Simulation summary

1. FeMg2SrH8 in P-3m1, (10-10) slab, 11.7 Å thin film: MS2 (remark: doubtful) calculated bandgap 2.60 eV
2. Ga3InAl2As2N4 in P1: rSCAN calculated bandgap 1.75 eV
3. monoclinic indium germanate: HSE06@PBE calculated bandgap 3.77 eV; vs measured: band gap 4.43 eV
4. cobalt antimony sulfide in P2_13: HSE06 calculated bandgap 1.31 eV; vs measured: CoSbS (Pbca): band gap 0.69 eV (polycrystal, Arrhenius slope of the intrinsic resistivity above 700 K)
5. LuCuS2 in P3m1: PBE calculated bandgap 1.27 eV
6. ZnLi in Pm-3m, (110) slab, 17.2 Å thin film: PBEsol calculated bandgap 0.00 eV
7. Sn2HfSe6 in C2/m, 2D slab, 2 monolayers: PBE+D3(BJ) calculated bandgap 0.25 eV
8. α-cristobalite silica in P4_12_12, (001) slab, 7.1 Å thin film: HSEsol calculated bandgap 5.23 eV; vs measured: bulk SiO2 (quartz, P3121): band gap 9.0 eV (approximate)
9. ZrHfSc4O10 in Amm2: HSE06 calculated bandgap 6.29 eV
10. NiSi2P3, (010)-oriented film, film thickness ~11 Å, plane indexed on the ordered lattice, Sb replacing the outermost P atoms: LDA calculated bandgap 0.00 eV
11. ordered Sn0.5Ge0.5O2, (001)-oriented film, t_film ≈ 8 Å, surface ∥ parent {101}_tet: HSE06 calculated bandgap 2.53 eV
12. α-lead(II) oxide, 2D slab, 3 monolayers: HSE06@PBE calculated bandgap 2.48 eV; vs measured: bulk PbO (α-PbO litharge, tetragonal, P4/nmm): band gap 1.92 eV
13. Sn2CdMgO6 in R3: HSE06@PBE calculated bandgap 3.38 eV
14. TiTaSi2 in Cmmm: r2SCAN+SOC calculated bandgap 0.00 eV
15. Mo in Im-3m, (111) surface, 8.2 Å film: PBE calculated bandgap 0.00 eV; vs measured: bulk Mo (Im-3m): band gap 0 eV (a metal, no gap)
16. ordered W0.5Mo0.5Se2 in Pmma, 2D slab, 2 monolayers: vdW-DF-cx calculated bandgap 1.10 eV; vs measured: W0.5Mo0.5Se2 (monolayer, P63/mmc): optical gap 1.57 eV (monolayer, 300 K, photoluminescence)